Computed values

- Ni2GaSb in Pmn21, +1.2% uniaxial strain along [001]: MACE-MPA-0 (machine-learned potential) volume per atom 16 Å³ per atom
- GeSSe in P2_1/m: r²SCAN+rVV10 (remark: doubtful: the gap is so narrow that the bands may be crossed or inverted) calculated direct band gap 0.405 eV
- germanium monoselenide, nanosheet: PBEsol lowest zone-centre optic mode frequency (negative when imaginary) 70.47 1/cm
- Be4TeO7 in F-43m: PBE0@PBE calculated band gap 4.0 eV
- γ′-Fe4C in Pm-3m, +2% biaxial strain in the (001) plane: PBE electronic density of states at the Fermi level N(EF) 1.144 states/eV per atom, DOS spin polarization near EF -73.06 %, highest spin magnetic moment among all atomic sites 3.084 μ_B, strain energy per atom 8.749 meV per atom, mean in-plane stress (negative in compression) 6.286 GPa
- Ge6STe5 in P1, +0.5% biaxial strain in the (001) plane: PBEsol unit-cell edge length a 4.213 Å, b lattice parameter 7.169 Å, lattice constant c 10.78 Å, volumetric mass density 6.069 g/cm³, ⟨dNN⟩ 2.709 Å, minimum first-shell coordination distance d_min of Ge 2.505 Å
- δ-molybdenum mononitride in P6_3mc, -2% biaxial strain in the (0001) plane: PET-OMat-S (machine-learned potential) strain energy per atom 12.49 meV per atom, mean in-plane stress (negative in compression) -10.14 GPa
- ordered W0.5Mo0.5Te2, nanosheet: PW91 density of electronic states g(E) within roughly 0.2 eV on either side of the Fermi level 0.186 states/eV per atom
- ordered ReSe1.5Te0.5, nanosheet: PBE density of electronic states g(E) within roughly 0.2 eV on either side of the Fermi level 0.287 states/eV per atom
- α-Sn in Fd-3m: LDA (remark: without LO-TO splitting) top zone-centre optical mode 193 1/cm; vs measured: Sn (alpha (diamond cubic), Fd-3m): highest zone-centre phonon 196.7 cm⁻¹ (film, 300 K, Raman mapping)
- In2Zn2MgO6 in R3m, +0.8% biaxial strain in the (0001) plane: PBE strain energy per atom 1.297 meV per atom, mean in-plane stress (negative in compression) 1.995 GPa
- 1T-hafnium(IV) selenide, -3% biaxial strain in the (0001) plane: PET-OMat-S+D3(BJ) (machine-learned potential) volume per atom 23 Å³ per atom
- Ga2InSbAs2 in P3m1: PBE lowest zone-centre optic mode frequency (negative when imaginary) 41.54 1/cm
- HfWN2 in P-6m2, +4.5% biaxial strain in the (0001) plane: r²SCAN lattice strain Δd/d0 of the (0001) planes -4.166 %
- Ni4BC in I422: LDA (VWN) calculated band gap 0.0 eV
- Co3Fe5 in Im-3m: PBEsol volume per atom 11 Å³ per atom
- ordered Ge0.25Si0.75 in R3m, +4.5% biaxial strain in the (0001) plane, other dimensions held: Tersoff (force field) strain energy per atom 54.35 meV per atom, mean in-plane stress (negative in compression) 8.506 GPa
- spinel Rh2MgO4 in Fd-3m: revPBE calculated direct band gap 1.083 eV
- WSeTe, nanosheet: r²SCAN (remark: doubtful) electron affinity (EA) 3.1 eV
- NbWCSi in R3m, +2.4% biaxial strain in the (0001) plane: PBEsol calculated band gap 0.0 eV
- Li6PBi in P-6m2, +0.75% biaxial strain in the (0001) plane: PBE unit-cell edge length a 4.577 Å, lattice constant c 8.062 Å, volumetric mass density 3.197 g/cm³, ⟨dNN⟩ 2.573 Å, minimum first-shell coordination distance d_min of P 2.568 Å, d_max from P to its first coordination shell 2.918 Å
- MoNbSeSTe2 in P3m1: PET-OMat-S (machine-learned potential) (remark: doubtful: it includes the strain energy of another functional's geometry) ΔEf -0.6 eV per atom
- NiPdCoMn in Pmm2, -1% biaxial strain in the (010) plane: LDA density of electronic states g(E) within roughly 0.2 eV on either side of the Fermi level 1.246 states/eV per atom, average Fermi velocity 2.022 10⁵ m/s, DOS spin polarization near EF -9.38 %, highest spin magnetic moment among all atomic sites 2.901 μ_B
- SnPbSe2, sheet: PBEsol (remark: doubtful) electron affinity (EA) 3.2 eV
- InBAsSb in Pmm2: MACE-MPA-0 (machine-learned potential) (remark: without LO-TO splitting) top zone-centre optical mode 404 1/cm
- zinc germanium dinitride in R3m, +1.6% biaxial strain in the (0001) plane, other dimensions held: PET-MAD-S 1.6 (machine-learned potential) (remark: without LO-TO splitting) top zone-centre optical mode 783 1/cm; vs measured: unstrained ZnGeN2 (Pna21): highest zone-centre phonon 785.9 cm⁻¹ (single crystal, polarized micro-Raman)
- magnesium metasilicate in R3c, +1.2% biaxial strain in the (0001) plane: PBE volume per atom 9 Å³ per atom; vs measured: unstrained MgSiO3 (Pbca): volume 10.40 Å³/atom (diffraction)
- wurtzite magnesium telluride, +1.5% biaxial strain in the (0001) plane: PBE calculated band gap 2.2 eV; vs measured: unstrained MgTe (β, wurtzite, P63mc): band gap 3.49 eV (direct)
- NbRuC in P-62m: BLYP (remark: doubtful: it includes the strain energy of another functional's geometry) ΔEf 0.1 eV per atom
- TaHfSi in Pnma: SevenNet-l3i5 (machine-learned potential) volume per atom 18 Å³ per atom
- ordered Ba0.5Sr0.5ZrO3 in Amm2: r²SCAN (remark: doubtful: it includes the strain energy of another functional's geometry) ΔEf -3.6 eV per atom
- BiLi4H4 in I4/m: PBEsol density of electronic states g(E) within roughly 0.2 eV on either side of the Fermi level 0.200 states/eV per atom